Simulation summary

In the lab, NaMnO2 (C2/m) shows an ordered moment of 2.92 μB (for Mn). We ran r²SCANh on sodium manganese(III) oxide (C2/c) and found that its largest atomic moment is 3.29 μB, its magnetisation is 0.00 T and its lead of parallel spins over the best other order is -27 meV per magnetic atom.
When FeThI5Br (Cc) is calculated with r²SCAN+U (remark: the magnetic order is undecided), the largest atomic moment is 3.66 μB, the magnetisation is 0.14 T and the lead of parallel spins over the best other order is 0.0 meV per magnetic atom.
We ran r²SCAN+U on K3Cr4F12 (Pm) and found that its largest atomic moment is 3.14 μB, its magnetisation is 0.64 T and its lead of parallel spins over the best other order is 4 meV per magnetic atom.
When LiCdCrF6 (P-31c) is calculated with r²SCAN+U (remark: the magnetic order is undecided), the largest atomic moment is 2.41 μB, the magnetisation is 0.33 T and the lead of parallel spins over the best other order is 0.0 meV per magnetic atom.
When NaSrRuTcO6 (P21) is calculated with DFT-r2SCAN, the largest atomic moment is 1.22 μB and the magnetisation is 0.00 T.
When PbNi2F6 (Fm-3m) is calculated with r²SCAN+U, the largest atomic moment is 1.72 μB, the magnetisation is 0.00 T and the lead of parallel spins over the best other order is -81 meV per magnetic atom.
We ran r²SCAN+rVV10 on Cs2NaFeBr6 (Fm-3m) and found that its largest atomic moment is 3.95 μB, its magnetisation is 0.00 T and its lead of parallel spins over the best other order is -14 meV per magnetic atom.
We ran DFT-r2SCAN on WFeB2 (Pnma) and found that its largest atomic moment is 1.85 μB, its magnetisation is 0.00 T, its size of the spin polarisation at Fermi level is 0.0 % and its lead of parallel spins over the best other order is -22 meV per magnetic atom.
When CuCrF5 (C2/c) is calculated with r²SCAN+U (remark: the magnetic order is undecided), the largest atomic moment is 2.36 μB, the magnetisation is 0.00 T and the lead of parallel spins over the best other order is -20 meV per magnetic atom.
When CoV2O5 (C2/c) is calculated with r²SCAN+U, the largest atomic moment is 2.60 μB and the magnetisation is 0.60 T.
We ran DFT-r2SCAN on CaCu3S4 (P-3m1) and found that its largest atomic moment is 0.11 μB, its magnetisation is 0.01 T and its lead of parallel spins over the best other order is 3 meV per magnetic atom.
We ran r²SCAN+rVV10 on LaO(O3) (Pcca) (remark: the magnetic order is undecided) and found that its largest atomic moment is 0.31 μB, its magnetisation is 0.00 T and its lead of parallel spins over the best other order is 0.0 meV per magnetic atom.
As measured, TlFeSe2 (C2/m) has an ordered moment of 2.1 μB (powder, for Fe, neutron diffraction). We ran DFT-r2SCAN on TlFeSe2 (Pna21) and found that its largest atomic moment is 3.41 μB, its magnetisation is 0.00 T and its lead of parallel spins over the best other order is -495 meV per magnetic atom.
When FeO2 (P42/mnm) is calculated with DFT-r2SCAN, the largest atomic moment is 2.93 μB, the magnetisation is 0.00 T and the lead of parallel spins over the best other order is -198 meV per magnetic atom.
We ran r²SCAN+U on V2(PO4)3 (C2) (remark: the magnetic order is undecided) and found that its largest atomic moment is 0.78 μB, its magnetisation is 0.05 T and its lead of parallel spins over the best other order is 1 meV per magnetic atom.
We ran r²SCAN+U on CoMnO2 (Fd-3m) and found that its largest atomic moment is 4.22 μB and its magnetisation is 0.00 T.
When NiRuF6 (R-3) is calculated with r²SCAN+rVV10, the largest atomic moment is 1.68 μB, the magnetisation is 0.00 T and the lead of parallel spins over the best other order is -20 meV per magnetic atom.
As measured, LiMnAs (P4/nmm) has an ordered moment of 3.72 μB (tetragonal, antiferromagnetic, for Mn, 1.6 K, neutron powder diffraction). When LiMnAs (P4/nmm) is calculated with DFT-r2SCAN, the largest atomic moment is 4.06 μB, the magnetisation is 0.00 T, the size of the spin polarisation at Fermi level is 0.0 % and the lead of parallel spins over the best other order is -262.9 meV per magnetic atom.
When CePt4Al4 (P63/mmc) is calculated with DFT-r2SCAN (remark: the magnetic order is undecided), the largest atomic moment is 0.66 μB, the magnetisation is 0.00 T, the size of the spin polarisation at Fermi level is 0.0 % and the lead of parallel spins over the best other order is -1 meV per magnetic atom.
When NbNi8 (I4/mmm) is calculated with DFT-PBE, the largest atomic moment is 0.23 μB, the magnetisation is 0.14 T, the size of the spin polarisation at Fermi level is 46 % and the lead of parallel spins over the best other order is 1 meV per magnetic atom.
We ran DFT-r2SCAN on LaEuO2S (P3m1) and found that its largest atomic moment is 6.03 μB, its magnetisation is 0.75 T and its lead of parallel spins over the best other order is 2 meV per magnetic atom.
We ran DFT-r2SCAN on Li5CoN2 (P6/mmm) and found that its largest atomic moment is 1.58 μB, its magnetisation is 0.00 T, its size of the spin polarisation at Fermi level is 0.0 % and its lead of parallel spins over the best other order is -41 meV per magnetic atom.
We ran r²SCAN+U on CrRh2O4 (I41/amd) and found that its largest atomic moment is 3.02 μB, its magnetisation is 0.00 T and its lead of parallel spins over the best other order is -16.7 meV per magnetic atom.
We ran DFT-r2SCAN on K4NiO4 (I-42m) (remark: the magnetic order is undecided) and found that its largest atomic moment is 1.97 μB, its magnetisation is 0.00 T and its lead of parallel spins over the best other order is 0.0 meV per magnetic atom.